LAK gives orthorhombic copper(II) sulfate (space group Pnma, orthorhombic) a m_spin(Cu) of 0.75 μ_B. As measured, it has an ordered moment of 0.83 μB (for Cu, 4.2 K).

G0W0 from PBE predicts that orthorhombic palladium diselenide (using the r²SCAN-relaxed structure) has a theoretical min. direct gap of 1.29 eV.

r2SCAN0 predicts that orthorhombic potassium ferrite (space group Pbca, orthorhombic) has a m_spin(Fe) of 3.82 μ_B. As measured, KFeO2 (Pbca) has an ordered moment of 3.91 μB (for Fe).

PBE0 predicts that tetragonal zinc phosphide has an enthalpy of formation of -0.29 eV atom⁻¹. Measurements on Zn3P2 (P42/nmc) find a formation enthalpy of -159.1 kJ/mol (298 K).